[r2SCAN] Tl3TaSe4 [I-43m]: enthalpy of formation = -0.71 eV atom⁻¹
[r2SCAN] tetragonal Nb5Ge3: enthalpy of formation = -0.54 eV atom⁻¹
[r2SCAN] CsKMg2F6 [P4/mmm]: enthalpy of formation = -3.53 eV atom⁻¹
[r2SCAN+rVV10] CeRu2OsB2 [Cmmm]: enthalpy of formation = -0.49 eV atom⁻¹
[r2SCAN] ThCo2Si2 [I4/mmm]: enthalpy of formation = -0.74 eV atom⁻¹
[r2SCAN] MgPdF6 [R-3]: enthalpy of formation = -2.36 eV atom⁻¹
[r2SCAN+D4] cinnabar-type HgTe: enthalpy of formation = -0.16 eV atom⁻¹; vs lab value: HgTe (F-43m): formation enthalpy = -33.9 kJ/mol (298 K)
[r2SCAN] Sc3IrGa3Si2 [P-62m]: enthalpy of formation = -0.83 eV atom⁻¹
[r2SCAN] BaSr(CO3)2 [P21/m]: enthalpy of formation = -2.45 eV atom⁻¹
[r2SCAN+rVV10] α-SrCN2: enthalpy of formation = -1.01 eV atom⁻¹; vs lab value: SrCN2 (phase not stated): formation enthalpy = -72.5 kcal/mol (298 K)
[r2SCAN] AcPaO4 [R-3m]: enthalpy of formation = -3.94 eV atom⁻¹
[r2SCAN+rVV10] NaLaPo2 [Fd-3m]: enthalpy of formation = -1.38 eV atom⁻¹
[r2SCAN+rVV10] K2PtF6 [Fm-3m]: enthalpy of formation = -2.39 eV atom⁻¹; vs lab value: K2PtF6 (P-3m1): formation enthalpy = -2055 kJ/mol (at 298 K, by solution calorimetry)
[r2SCAN] BaLaCuO4 [I4mm]: enthalpy of formation = -2.43 eV atom⁻¹
[r2SCAN+rVV10] kermesite (Sb2OS2) [P-1]: enthalpy of formation = -0.70 eV atom⁻¹
[r2SCAN] ThGeSb [P4/nmm]: enthalpy of formation = -0.65 eV atom⁻¹
[r2SCAN] Mn4Rh7Ge6 [Im-3m]: enthalpy of formation = -0.48 eV atom⁻¹
[r2SCAN+rVV10] La4Sn3Sb8 [C2/m]: enthalpy of formation = -0.85 eV atom⁻¹
[PBE] hcp Sc, non-spin-polarized: enthalpy of formation = 0.00 eV atom⁻¹
[r2SCAN] Ag2ZrF6 [Pmn21]: enthalpy of formation = -2.77 eV atom⁻¹
[r2SCAN] Th3RhIr2Sn3 [P-6m2]: enthalpy of formation = -0.79 eV atom⁻¹
[PBE] Ba3Cu2Au2 [Immm]: enthalpy of formation = -0.38 eV atom⁻¹
[PBE] CuHg3Te4 [I-42m]: enthalpy of formation = -0.12 eV atom⁻¹
[r2SCAN] SrNiC2 [Amm2]: enthalpy of formation = -0.19 eV atom⁻¹
[r2SCAN+rVV10] Cu2Sn [P63/mmc]: enthalpy of formation = 0.20 eV atom⁻¹
[r2SCAN] CdSO4 [I41/a]: enthalpy of formation = -1.49 eV atom⁻¹; vs lab value: CdSO4 (Pmn21): formation enthalpy = -222.5 kcal/mol (298 K)
[r2SCAN] CsMoO2(PO4) [Fddd]: enthalpy of formation = -2.33 eV atom⁻¹
[r2SCAN] TlRhS2 [R-3m]: enthalpy of formation = -0.52 eV atom⁻¹
[r2SCAN] ZrTa4B10 [Cmmm]: enthalpy of formation = -0.76 eV atom⁻¹
[r2SCAN] ThAl2Si2 [P4/mmm]: enthalpy of formation = -0.36 eV atom⁻¹
[r2SCAN+rVV10] ThSnBr6 [R-3]: enthalpy of formation = -1.49 eV atom⁻¹
[r2SCAN] LiSiBO4 [Pc]: enthalpy of formation = -2.72 eV atom⁻¹